Simulation summary

We ran PBEsol on HfNi4Cd in F-43m and found that its bulk modulus is 190 GPa.
When CsNa2TaSe3O in Cm (at 2 GPa) is calculated with PBEsol, the hole mass (harmonic mean over directions) is 1.037 m_e.
When Ca2MnI6 in P-31m is calculated with rev-vdW-DF2 (remark: doubtful), the mean electron effective mass is 2.74 electron masses.
When NbSn2Se2S4 in C2/m (+1.5% biaxial strain in the (001) plane, other dimensions held) is calculated with HSEsol, the density of states within about 0.2 eV of the Fermi level is 0.177 states/eV per atom.
When silver thiophosphate in P-43m is calculated with TASK, the calculated smallest direct gap is 1.833 eV. As measured, Ag3PS4 (Pmn21) has a band gap of 2.43 eV (powder, diffuse reflectance).
We ran r²SCAN on Au2CdSiSe3Te in Cm and found that its hole mass (harmonic mean over directions) is 0.477 m_e.
We ran PBEsol on LaCo4B in P6/mmm (spins ferromagnetic) and found that its density of states within about 0.4 eV of the Fermi level is 1.142 states/eV per atom, its spin polarisation near the Fermi level is -54.66 % and its largest spin moment on one atom is 1.619 μB.
We ran HSE06 on Ti2Ag in Cmmm and found that its calculated band gap is 0.00 eV.
When Na2TlPO4 in I-42m is calculated with LAK, the formation energy is -2.22 eV per atom.
When Zn3Se2Te in I-4m2 (+3% uniaxial strain along [100]) is calculated with PBEsol, the calculated smallest direct gap is 0.898 eV.
When Ni3In4Sn in P4mm (+1.5% uniaxial strain along [110]) is calculated with r²SCAN (remark: doubtful), the density of states within about 0.2 eV of the Fermi level is 0.467 states/eV per atom.
When P2OS2 in C2/m is calculated with OFR2 (remark: doubtful: it includes the strain energy of another functional's geometry), the formation energy is -0.41 eV per atom.
When BaCuAg2In in I4mm (+3% uniaxial strain along [001]) is calculated with r²SCAN, the volume is 24.5 Å³ per atom.
When Ba2AlO3Br in P4/nmm is calculated with MACE-MPA-0 (machine-learned potential), the bulk modulus is 27 GPa.
We ran HSE06 on Ag2Sb2MnSe6 in C2/m (on the lattice of Ag2Sb2MnS6) and found that its net magnetic moment is 0.42 μB per atom.
When Al2TeS4 in C2/m (on the lattice of In2TeS4) is calculated with r2SCAN+D3(BJ), the mean distance to the nearest neighbour is 2.301 Å and the mean distance from the Al site to its 4 nearest neighbours is 2.297 Å.
When TiNb3S4Se4 in P3m1 is calculated with rVV10, the elastic constant C33 is 47.32 GPa, the elastic constant C44 is 5.02 GPa and the Poisson's ratio (Hill average) is 0.310.
We ran r²SCAN on HfCo2NiSi5 in P3m1 (+1.6% uniaxial strain along [0001]) and found that its density of states within about 0.2 eV of the Fermi level is 0.347 states/eV per atom, its energy relative to the unstrained cell is 1.945 meV/atom and its uniaxial stress, positive in tension is 2.975 GPa.
We ran r²SCAN on Al5P2AsSb2 in I-4m2 and found that its elastic constant C33 is 107.0 GPa, its elastic constant C44 is 51.19 GPa, its Poisson's ratio (Hill average) is 0.260, its Vickers hardness (empirical estimate) is 6.187 GPa, its longitudinal speed of sound in a polycrystal is 5.989 km/s and its transverse speed of sound in a polycrystal is 3.411 km/s.
We ran PBEsol on Nb4VCo5 in P4/mmm and found that its density of states within about 0.2 eV of the Fermi level is 1.117 states/eV per atom.
We ran r²SCAN on copper indium diselenide in Ima2 (C2 order) and found that its formation energy is -0.53 eV per atom. As measured, CuInSe2 (I-42d) has a formation enthalpy of -200 kJ/mol, or -0.52 eV/atom.
We ran PBEsol on AgGaCl3Br in P1 and found that its calculated smallest direct gap is 3.046 eV.
When TaWMo2Co12 in P-6m2 (+2% biaxial strain in the (0001) plane) is calculated with MACE-MPA-0 (machine-learned potential), the volume is 12.0 Å³ per atom.
We ran HSE06 on cadmium silicon phosphide chalcopyrite (+0.75% biaxial strain in the (001) plane) and found that its calculated band gap is 1.94 eV. In experiments on unstrained CdSiP2 (chalcopyrite, I-42d), the band gap is 2.2 eV (298 K).
When InGa3Al4Se8 in P3m1 is calculated with rev-vdW-DF2, the volume is 25.6 Å³ per atom.
When Ti4O5 in I4/m (+1% biaxial strain in the (100) plane) is calculated with GFN1-xTB (tight binding), the density of states within about 0.2 eV of the Fermi level is 2.179 states/eV per atom, the energy relative to the unstrained cell is 0.336 meV/atom and the mean in-plane stress, positive in tension is 0.650 GPa.
We ran PBEsol on LuCuP2 in P4/nmm and found that its volume is 15.5 Å³ per atom.
When In4AlAsSb4 in R3m (-0.5% biaxial strain in the (0001) plane) is calculated with PBEsol, the energy relative to the unstrained cell is 0.494 meV/atom and the mean in-plane stress, positive in tension is -0.489 GPa.
When beta-O in R-3m (at 0.5 GPa) is calculated with HSE06+D3, the largest spin moment on one atom is 0.831 μB.
We ran r2SCAN+rVV10 on SiSb2Te4 in R-3m (R-3m order with 40% unlike pairs) and found that its volume is 30.4 Å³ per atom.
When zinc-blende cadmium selenide (+0.8% biaxial strain in the (110) plane) is calculated with PET-OMAD-S (machine-learned potential), the volume is 28.4 Å³ per atom. Measurements on unstrained CdSe (P63mc) find a volume of 28.05 Å³/atom (diffraction).
When Ta3NbRu3Co in Amm2 (+3% shear strain between [100] and [001]) is calculated with r²SCAN, the mean distance to the nearest neighbour is 2.593 Å, the shortest distance from Ta to its first shell of neighbours is 2.494 Å and the longest distance from Ta to its first shell of neighbours is 3.188 Å.